Calculated properties

YZr2Rh3 intermetallic in P4/mmm, No. 123; GGA-PBEsol; lowest optical phonon at the zone centre (negative if imaginary): 60.76 cm⁻¹; resistivity from phonons at 300 K (in the basal plane): 28.18 μΩ cm; resistivity from phonons at 300 K (along c): 29.41 μΩ cm; electron-phonon coupling constant λ: 0.719; electrons' mean free path at 300 K: 3.920 nm
ZnGa2SnN4 (zinc gallium tin nitride) in I-4, No. 82; TM; volume: 12 Å³ per atom
V4CN3 in Cmm2, No. 35, lattice fixed to that of Ta4CN3; GGA-PBEsol; density of states within about 0.2 eV of the Fermi level: 0.779 states/eV per atom
ordered HgS0.25Se0.25Te0.5 in P-42m, No. 111; PET-MAD-S 1.6 (machine-learned potential); elastic constant C44: 18.22 GPa; Poisson's ratio (Hill average): 0.370; longitudinal speed of sound in a polycrystal: 2.805 km/s; transverse speed of sound in a polycrystal: 1.272 km/s; elastic Debye temperature: 135.1 K
Mo6GaGe in Pm-3; SCAN; volume: 15 Å³ per atom
4H-silicon carbide in P6_3mc, No. 186, -1% (11-20) biaxial strain; r²SCAN; volume: 10 Å³ per atom [experiment: unstrained SiC (R3m): volume = 10.33 Å³/atom (diffraction)]
ordered In0.25Al0.75As in Cm, No. 8; HSE06; mean distance from Al to its 4 nearest neighbours: 2.472 Å
PH2F3 in Cmcm, No. 63, at 1.5 GPa; HSE06+D3; computed band gap: 8.5 eV
CsBr2 (cesium bromide) in C2/m, No. 12; GGA-PBEsol; volume: 43 Å³ per atom
CoZnI3Br in P1, No. 1; r2SCAN+D3(BJ); net moment: 0.5 μB per atom
ordered Mg0.4Cd0.6Se0.2Te0.8 in R3m, No. 160, +1.6% (10-10) biaxial strain; r²SCAN; energy relative to the unstrained cell: 3.233 meV/atom; mean in-plane stress, positive in tension: 0.968 GPa
TaCo2B2 (tantalum cobalt boride) in Fmmm, No. 69; GGA-PBEsol; density of states within about 0.4 eV of the Fermi level: 0.584 states/eV per atom; highest zone-centre vibration of the computed cell: 676.8 cm⁻¹
GaBNP in P3m1, No. 156; optB88-vdW; hole mass (harmonic mean over directions): 0.407 m_e
Heusler MnCo2Ti in Fm-3m; RPA@PBEsol (remark: doubtful: it includes the strain energy of another functional's geometry); energy of formation: -0.3 eV per atom
Sc6Bi3TeSe2 in C2/m; TM; computed band gap: 0.0 eV
GaAl6P6As in R3m, No. 160; HSE06; computed smallest direct gap: 2.779 eV